Formula	Symmetry	Case	Method	Remark	Result	expt.
Ba2SrTi3O9	P4mm	neutral O vacancy (site 4 of 6), 30-atom cell	PBEsol	doubtful: the moment doesn't fit the electron count, so bands are partly filled on this k-mesh	total spin magnetic moment of the cell 0.959 μB; largest local spin magnetic moment μ$_{spin}$ 0.056 μB	-
(11$\bar{2}$0) NiCuIn surface	P3m1	8.7 Å thick layer	PET-OMat-S (machine-learned potential)	-	γ$_{surf}$ 1.00 J m-2	-
M'-type YTaO$_4$	-	-	HSE06@PBE	-	theoretical smallest direct gap 6.311 eV	YTaO4 (C2/c): optical gap = 5.0 eV (single crystal, absorption edge from Tauc plots of polarized transmittance)
(110) zinc-blende CdS surface	F$\bar{4}$3m	18.7 Å thick layer	PBE+D3	doubtful: it includes the strain energy of another functional's geometry	γ$_{surf}$ 0.57 J m-2	-
Be$_2$Zn$_2$Se$_3$Te	Pmm2	-	r2SCAN+D3(BJ)	-	V/N 20.8 Å³ per atom	-
Ni$_3$SnPbS$_2$	R$\bar{3}$m	-	SevenNet-0 (machine-learned potential)	-	E$_f$ -0.36 eV per atom	-
(010) Pb$_5$S$_4$Se surface	C2/m	4.3 Å thick layer	PBE0@PBE	-	E$_{vac}$ − E$_{VBM}$ 5.72 eV	-
ε-InSe	P-6m2	-	LDA	-	theoretical smallest direct gap 0.188 eV	band gap = 1.31 eV (4 K, near-band-edge photoluminescence peak)
CdZnS$_2$	P$\bar{4}$m2	neutral Cd-on-Zn antisite, relative to the pure elements, supercell of 32 atoms	PBE	-	defect formation enthalpy ΔH$_f$ 0.33 eV	-
(010) PtNiSi$_2$ surface	Pmn2$_1$	16.2 Å thick layer	r2SCAN	doubtful: it includes the strain energy of another functional's geometry	γ$_{surf}$ 1.95 J m-2	-
MgScGaO$_4$	Imma	neutral vacant Ga site, supercell of 28 atoms	vdW-DF2	-	total spin magnetic moment of the cell 3 μB; largest local spin magnetic moment μ$_{spin}$ 0.491 μB	-
SnGeSi$_2$O$_8$	C2	-	SevenNet-l3i5 (machine-learned potential)	-	E$_f$ -2.11 eV per atom	-
(11$\bar{2}$0) Bi$_2$TeSe surface	R$\bar{3}$m	4.7 Å thick layer	PET-OMat-S (machine-learned potential)	-	γ$_{surf}$ 0.22 J m-2	-
(100) D022 VAl$_3$ surface	-	3.8 Å thick layer	PBE	-	nearest-neighbor distance averaged over all atoms 2.659 angstrom; film thickness measured between the outermost atomic centers 1.930 angstrom; shortest interatomic distance d$_{min}$ 2.616 angstrom	-
Ga2O3	P-1	neutral O vacancy (site 2 of 3), 30-atom cell, Ga-rich	PBE+D3(BJ)	doubtful: it includes the strain energy of another functional's geometry	defect formation enthalpy ΔH$_f$ 1.41 eV	-
CuAu-ordered Ga$_2$SbAs	P$\bar{4}$m2	-	BLYP	doubtful: it includes the strain energy of another functional's geometry	mixing enthalpy with respect to F$\bar{4}$3m GaSb and F$\bar{4}$3m GaAs 29.59 meV atom⁻¹	-
(100) Al$_5$PAs$_4$ surface	I$\bar{4}$	8.9 Å thick layer	HSE06@PBE	-	E$_{vac}$ − E$_{VBM}$ 4.94 eV	-
SnSSe	C2/m	two-dimensional structure, N = 3 layers	PBE+D3(BJ)	-	cleaving energy 0.35 J m-2	-
PtSeTe	P3m1	two-dimensional structure, 1-layer-thick film	PBE+D3(BJ)	doubtful	E$_{vac}$ − E$_{VBM}$ 4.76 eV	-
(110) L10 CoPt surface	-	9.4 Å thick layer	PBE	doubtful: it includes the strain energy of another functional's geometry	γ$_{surf}$ 2.35 J m-2	-
(11$\bar{2}$0) K$_2$PtC$_2$ surface	P$\bar{3}$m1	5.1 Å thick layer	r2SCAN	-	E$_{vac}$ − E$_{VBM}$ 1.22 eV	-
In$_3$Al$_2$P$_5$	Cm	neutral vacant Al site (site 2 of 2), supercell of 30 atoms	PBE+D3	doubtful: the moment doesn't fit the electron count, so bands are partly filled on this k-mesh	theoretical largest spacing between adjacent energy levels near the Fermi level 0.832 eV; theoretical electronic gap between occupied and empty levels 0.000 eV	In3Al2P5 (alloy, P63mc): band gap = 2.23 eV (nanostructure, 300 K, photoluminescence)
(010) TiGeO$_4$ surface	Cmmm	12.9 Å thick layer	PBEsol	-	E$_{vac}$ − E$_{CBM}$ 6.42 eV	-
hexagonal VSi$_2$	-	vanadium-site Ti, 16.7% Ti substitution	r2SCAN	-	electronic density of states near the Fermi level (within about 0.4 eV) 0.392 states/eV per atom	-
Si$_3$GeSn$_2$	P3m1	neutral Ge-on-Si antisite (next to 3 Si and 1 Sn), supercell of 24 atoms	PBEsol	doubtful	electronic density of states near the Fermi level (within about 0.4 eV) 0.233 states/eV per atom	-
Th$_2$O$_2$SeS	P4mm	-	r2SCAN	-	static k value 25.3	-
Ni$_3$Fe	I4/mmm	Fe-site Mn, 1 out of 8	PBE	-	unit cell dimension a 3.546 angstrom; lattice parameter c 7.093 angstrom; avg. dopant–NN distance (12 neighbors) 2.522 angstrom; volumetric strain based on volume per atom 0.306 %	-
(100) CeO$_2$ surface	I4$_1$/amd	6.4 Å thick layer	LDA	-	E$_{vac}$ − E$_{VBM}$ 5.34 eV	CeO2 (Fm-3m): ionisation energy = 7.6 eV (film, (100) face, photoelectron spectroscopy)
WHfMo₂S₅Se₃	Pm	-	SevenNet-l3i5 (machine-learned potential)	doubtful: it includes the strain energy of another functional's geometry	E$_f$ -0.85 eV per atom	-
Ba$_2$PbTiO$_6$	Fm$\bar{3}$m	-	LDA	-	theoretical largest spacing between adjacent energy levels near the Fermi level 1.258 eV; theoretical electronic gap between occupied and empty levels 1.258 eV	-
HfSn$_2$GeO$_8$	Cmm2	neutral vacant Sn site (site 2 of 2), relative to the pure elements, supercell of 24 atoms	LDA	-	defect formation enthalpy ΔH$_f$ 12.33 eV	-
SnGeSe$_4$	P$\bar{3}$m1	neutral Ge-on-Sn antisite, relative to the pure elements, supercell of 36 atoms	LDA	-	defect formation enthalpy ΔH$_f$ 0.55 eV	-